We ran HSE06+BSE on LiZn2GaS4 (I-42m) and found that its BSE refractive index at 589 nm is 2.468.
When ZrTaHf2 (Fm-3m) is calculated with MACE-MPA-0 (machine-learned potential) (remark: without LO-TO splitting), the highest Γ-point phonon frequency is 104 cm⁻¹.
Measurements on GaS (P63/mmc) find a volume of 21.57 Å³/atom (diffraction). We ran DFT-LDA on beta-gallium(II) sulfide and found that its atomic volume is 21 A^3/atom.
When AcLuSe3 (Cmcm, no. 63) is calculated with DFT (PBEsol) (remark: doubtful), the static εr is 19.
When Ti4TaV3Mn2 (Amm2, no. 38) (ε_[100] = +2%, uniaxial) is calculated with r2SCAN+SOC, the atomic volume is 15 A^3/atom.
We ran r2SCAN meta-GGA on Ti4ZrN4 (I4/m, no. 87) (biaxial ε∥ = -1.5%, (001) plane) (remark: without LO-TO splitting) and found that its highest Γ-point phonon frequency is 607 cm⁻¹.
We ran PET-OMAD-S (machine-learned potential) on InAlBP3 (Cm, no. 8) and found that its atomic volume is 18 A^3/atom.
When ZrPtSn (F-43m) (-3% uniaxial strain along [001]) is calculated with HSE06 hybrid DFT, the atomic volume is 21 A^3/atom.
When RaAl2H6 (R3m) is calculated with r2SCAN+SOC, the atomic volume is 18 A^3/atom.
When TiV2S4Se2 (P-3m1) is calculated with PBEsol+DMFT, the largest long-lived d-shell local moment in the paramagnetic state is 0.673 Bohr magnetons, the highest instantaneous on-site magnetic moment of the d electrons is 1.921 Bohr magnetons and the quasiparticle mass enhancement factor m*/mb is 1.619.
We ran HSE06+D3(BJ) on Sc4O4I3Br (Cm, no. 8) and found that its incompressibility is 43 GPa.
When H5NBr2 (Imm2, no. 44) (under 6 GPa) is calculated with PET-OMAD-S+D3(BJ) (machine-learned potential), the atomic volume is 12 A^3/atom.
When HfTiMoPt (I4/mmm, no. 139) is calculated with DFT (PBEsol), the formation energy is -0.6 eV/atom.
We ran DFT (PBEsol) on LaMnBiO6 (P312) (remark: not the ground state) and found that its formation energy is -1.9 eV/atom.
When La6Cu2SiGeSe14 (P3, no. 143) (ε_[1-100] = -2.4%, uniaxial) is calculated with HSE06 hybrid DFT, the calculated lowest direct band-gap energy E_dir is 2.415 eV, the strain energy Es is 3.645 meV/atom and the σ_uniaxial (tensile > 0) is -1.892 GPa.
We ran DFT (PBEsol) on Au2AgZn (R-3m, no. 166) and found that its single-crystal elastic constant C13 is 114.0 GPa, its single-crystal elastic constant C33 is 215.8 GPa, its single-crystal elastic constant C44 is 31.38 GPa, its orientationally averaged unscreened plasma frequency is 8.130 eV, its unscreened plasma energy in the basal plane is 7.897 eV and its intraband plasma frequency ωp (E ∥ c) is 8.579 eV.
We ran DFT (PBEsol) on K3CuO2 (Ibam) and found that its effective mass of electrons is 0.75 m_0.
We ran r2SCAN meta-GGA on Ga3Al4P7 (R3m, no. 160) and found that its atomic volume is 20 A^3/atom.
When SrAuAs (P-6m2, no. 187) (constrained to the SrAuP lattice) is calculated with r2SCAN meta-GGA, the softest optical mode frequency at q = 0 (negative if unstable) is 49.16 cm⁻¹.
We ran PET-OMat-S (machine-learned potential) on In2Ga3P4As (R3m, no. 160) and found that its incompressibility is 63 GPa.
When HfTiC (Fmmm) (on the lattice of HfMoC) is calculated with HSE06 hybrid DFT, the calculated energy band gap is 0.0 eV.
We ran PET-MAD-S 1.6 (machine-learned potential) on ruarsite (RuAsS) (remark: without LO-TO splitting) and found that its highest Γ-point phonon frequency is 444 cm⁻¹.
When InAl3P4 (P-4m2, no. 115) (under 2 GPa) is calculated with WC, the atomic volume is 21 A^3/atom.
When PtAu4 (I4/m, no. 87) is calculated with PET-OMAD-S (machine-learned potential) (remark: without LO-TO splitting), the highest Γ-point phonon frequency is 142 cm⁻¹.
We ran HSE06 hybrid DFT on HfTaNbIr (F-43m, no. 216) and found that its softest optical mode frequency at q = 0 (negative if unstable) is 140.8 cm⁻¹.
When SnCl3 (C2/m, no. 12) (under 4 GPa) is calculated with rVV10 (remark: doubtful: the cells may differ in a second way, such as a distortion that only some of them made, so their differences needn't come from the stated change; without LO-TO splitting), the highest Γ-point phonon frequency is 351 cm⁻¹.
When Cd3HgSb4P4 (R3m) is calculated with HISS, the calculated energy band gap is 0.0 eV.
We ran r2SCAN meta-GGA on YRh3Ga2 (P6/mmm) and found that its theoretical density is 8.827 g/cm^3, its nearest-neighbor distance averaged over all atoms is 2.599 Å, its a-axis lattice constant is 5.559 Å, its lattice constant c is 3.775 Å and its average distance from the Y site to its 20 nearest neighbors is 3.356 Å.
We ran DFT (PBEsol) on CaFe2Si2N (I4/mmm, no. 139) and found that its formation energy is -0.7 eV/atom.
We ran DFT (PBEsol) on CdZn3GeO6 (R3m, no. 160) (constrained to the CdZn3SnO6 lattice) (remark: without LO-TO splitting) and found that its highest Γ-point phonon frequency is 530 cm⁻¹.
When ZrNbFe2 (P4/mmm, no. 123) is calculated with DFT (PBEsol), the softest optical mode frequency at q = 0 (negative if unstable) is 105.5 cm⁻¹.
We ran r2SCAN+D3(BJ) on Sn2SSeTe2 (P3m1, no. 156) (biaxial ε∥ = +2%, (0001) plane) and found that its a-axis lattice constant is 4.018 Å, its lattice constant c is 12.19 Å, its theoretical density is 5.880 g/cm^3, its nearest-neighbor distance averaged over all atoms is 2.798 Å, its shortest S–X distance (X in the first shell) is 2.701 Å and its maximum first-shell bond length around sulfur is 2.701 Å.